Simulation summary

Br2Li4O (space group I4/mmm), substitutional Pt on the Li site (10-fold site), 1 in 36
functional: HSE06
unit-cell edge length a: 3.909 Å
c-axis length: 14.25 Å
average distance from the impurity site to the 2 nearest atoms: 1.944 Å
per-atom volume change ΔV/V_0: 3.461 %

Ga2MnNiRh4 (space group P4/mmm), neutral Ga-site vacancy (site 2 of 2), 32-atom cell, from the pure elements
functional: BEEF-vdW
remark: doubtful: it includes the strain energy of another functional's geometry
formation energy E_f: 3.16 eV

As3Ga3Y10 (space group P-62m), neutral As-site vacancy, 32-atom cell, from the pure elements
functional: r2SCAN
formation energy E_f: 4.61 eV

TiCoGe2 (space group P4/nmm), (100) surface, 5.5 Å film
functional: LDA
density of states within about 0.2 eV of the Fermi energy: 0.815 states/eV per atom

AlCu2InS2Se2 (space group C2), (100) facet, 8.3 Å film
functional: r2SCAN
EA: 3.81 eV

Ta3Nb4 (space group I4/mmm), Mo substituting for Ta (site 1 of 2), 1 in 15
functional: PET-OMat-S (machine-learned potential)
ΔE_sub: -0.22 eV

As3La8NP3 (space group R-3m), neutral La-site vacancy (6-fold site), 30-atom cell
functional: r2SCAN+SOC
density of states within about 0.4 eV of the Fermi energy: 0.354 states/eV per atom

NSr (space group C2/m), substitutional P on the N site (6-fold site), 1 in 16
functional: r2SCAN
density of states within about 0.4 eV of the Fermi energy: 0.459 states/eV per atom

GeSi9Sn6 (space group Cm), neutral Sn-site vacancy (site 1 of 6), 48-atom cell, from the pure elements
functional: PBEsol
remark: doubtful: a label or description may not fit the structure that was computed
formation energy E_f: 2.01 eV

CuSiSm (space group P63/mmc)
functional: PBEsol
unit-cell edge length a: 4.083 Å
c-axis length: 8.160 Å
experimental value: a = 4.185, c = 7.669 Å (diffraction)

SnGe (space group Cm), neutral Sn vacancy (next to 3 Ge and 1 Sn), 36-atom cell
functional: PBEsol
remark: doubtful: a label or description may not fit the structure that was computed
density of states within about 0.4 eV of the Fermi energy: 0.243 states/eV per atom

WMoSSe3 (space group P2/m)
functional: HSE06+D3
unit-cell edge length a: 5.595 Å
cell length b: 3.232 Å
c-axis length: 12.99 Å
theoretical density: 7.759 g cm⁻³
average nearest-neighbor distance ⟨d_NN⟩: 2.448 Å
lattice parameter β (conventional cell): 90.44 deg

Hg3Te4Zn (space group I-42m), (100) facet, 9.6 Å film
functional: PBEsol
EA: 4.13 eV

SSeTe2Zn4 (space group I-4)
functional: r2SCAN
unit-cell edge length a: 5.824 Å
c-axis length: 11.61 Å

Y3AsS2 (space group P-3m1), (10-10) surface, 13.6 Å film
functional: r2SCAN
surface energy per unit area: 1.22 J/m2

WNi3Ga2 (space group P4/mmm)
functional: r2SCAN
density of states within about 0.4 eV of the Fermi energy: 0.631 states/eV per atom